Task: estimate the PBE result for a (111) film of LaBi3 (thickness ≈ 9 Å, Sn substituted for the outermost Bi).
Answer: average distance from each atom to its closest neighbor 3.207 Å, distance between the outermost atomic planes 5.665 Å and distance from a substituted site to the nearest host atom in the film 3.428 Å

Q: What does optB88-vdW give for a sheet of ScSbSTe2 (space group R3m) (2 layers) (remark: doubtful: the gap is so narrow that the bands may be crossed or inverted)?
A: The calculated smallest valence-to-conduction band gap at the same k-point is 0.069 eV.

Task: estimate the GFN1-xTB (tight binding) result for a P dopant on a S site (site 4 of 4) in hexagonal TaMo3S8 (space group #187) (1/24 substitution).
Answer: density of states within about 0.4 eV of the Fermi energy 0.365 states/eV per atom

Q: What does r2SCAN+D3(BJ) give for triclinic MnS2 (space group #2)?
A: The unit-cell parameter a is 6.053 Å, the b lattice parameter is 6.158 Å, the unit cell dimension c is 6.191 Å, the density ρ is 4.125 g/cm3, the average distance from each atom to its closest neighbor is 2.203 Å and the mean spacing of neighbouring layers is 5.890 Å.
As measured, MnS2 (cubic, Pa-3) has a density of 3.463 g/cm³.

Q: What does r2SCAN give for I substituting for Se (site 1 of 3) in Hf2ZrSe6 (space group P-3m1) (1 in 24)?
A: The calculated largest gap near EF is 0.351 eV and the calculated ε(lowest unoccupied) − ε(highest occupied) is 0.000 eV.

Task: estimate the PET-OMAD-S (machine-learned potential) result for the (100) orthorhombic Rb2S3 surface (space group #36) (14.7-Å-thick slab).
Answer: E_surf 0.21 J/m2

Q: What does SCAN give for the (11-20) anti-CdCl2-type Cs2O surface (10.3-Å-thick slab)?
A: The ionization potential (IP) is 2.19 eV.

Q: What does r2SCAN+rVV10 give for a sheet of LaBiO2I2 (space group P4mm) (1 layer) (remark: doubtful)?
A: The E_vac − E_CBM is 4.75 eV.

Task: estimate the PBE+D3(BJ) result for monoclinic SnPbSi4C5Ge (space group #8) (remark: doubtful: it includes the strain energy of another functional's geometry).
Answer: excess enthalpy over a mechanical mixture of Cm Sn2Si4C5Ge and Cm Pb2Si4C5Ge 6.662 meV per atom

Q: What does PET-OMat-S (machine-learned potential) give for a sheet of Al3BN4 (remark: doubtful: the cell and its end members may not have kept one structure)?
A: The mixing enthalpy ΔH_mix with respect to BN and AlN in the same 2D structure is 179.6 meV per atom.

Task: estimate the PBE result for orthorhombic Zn3CdS2Se2 (space group #42).
Answer: excess enthalpy over a mechanical mixture of P-4m2 Cd2SSe and P-4m2 Zn2SSe 8.105 meV per atom and hole eff. mass (directional harmonic avg.) 0.265 m_0

Task: estimate the LDA result for the (100) surface of CoNiGeSi (space group P21) (9.0 Å film).
Answer: calculated E_gap 0.00 eV

Q: What does AM05 give for a (100) film of MgZn (~8 Å thick ({11-20} of the parent hexagonal lattice), outermost Mg replaced by Al)?
A: The density of states within about 0.2 eV of the Fermi energy is 0.391 states/eV per atom.

Q: What does PW91 give for the (100) tetragonal K4IrO4 surface (space group #87) (7.8-Å-thick slab)?
A: The ionization potential (IP) is 1.26 eV.

Task: estimate the PBEsol result for zinc blende HgTe.
Answer: volume per atom 34.6 Å^3/atom
Experimentally, it has a volume of 33.85 Å³/atom (diffraction).

Q: What does PBE give for Zn4CdS3Se2 (space group Cm)?
A: The conduction-band effective mass is 0.12 m_0.

Task: estimate the LDA result for a neutral P vacancy (site 3 of 8) in In3GaP4 (space group P3m1) (48-atom cell) (remark: doubtful).
Answer: cell spin magnetic moment 0.380 Bohr magnetons and largest on-site spin moment 0.108 Bohr magnetons

Task: estimate the LDA result for a sheet of 2H-WTe2 (1L).
Answer: E_vac − E_CBM 3.71 eV

Q: What does PET-MAD-S 1.6 (machine-learned potential) give for SnSi5 (space group P3m1)?
A: The volume per atom is 22.4 Å^3/atom.

Task: estimate the PBEsol result for a neutral N interstitial defect in cubic Sc4Ir7Si6 (space group #229) (pure-element reservoirs, 34-atom supercell).
Answer: formation energy 0.76 eV

Task: estimate the LDA result for the (110) surface of Ag (space group Fm-3m) (10.0 Å film) (remark: doubtful: it includes the strain energy of another functional's geometry).
Answer: E_surf 1.37 J/m2
Experimentally, Ag (Fm-3m) has a mean surface energy of 1.14 J/m².

Task: estimate the PBE result for an Al dopant on a Cd site (site 1 of 2) in trigonal MgCd2ZnO4 (space group #156) (1/8 substitution).
Answer: unit-cell parameter a 3.423 Å, unit cell dimension c 11.18 Å, mean dopant–neighbour distance over the 4 closest atoms 1.814 Å and relative change in volume per atom -2.786 %

Task: estimate the PBEsol result for the (100) tetragonal BaNi2As2 surface (8.2-Å-thick slab).
Answer: electron work function 3.70 eV

Q: What does HSE06 give for a sheet of Sb2STe2 (space group R3m) (1 layer) (remark: doubtful)?
A: The E_vac − E_CBM is 3.86 eV.